Simulation summary

- SnZrO3 in R3m, +0.5% biaxial strain in the (0001) plane: PET-MAD-S 1.6+D3(BJ) (machine-learned potential) atomic volume 14.6 Å³/atom
- ordered Ba0.5Sr0.5TiO3 in No. 123: PBE atomic volume 12.7 Å³/atom
- Sr2NbSnO6 in P4/mmm: MACE-MPA-0 (machine-learned potential) atomic volume 13.8 Å³/atom
- wurtzite CdTe: PBEsol atomic volume 34.2 Å³/atom [expt.: CdTe (F-43m): volume = 34.01 Å³/atom (diffraction)]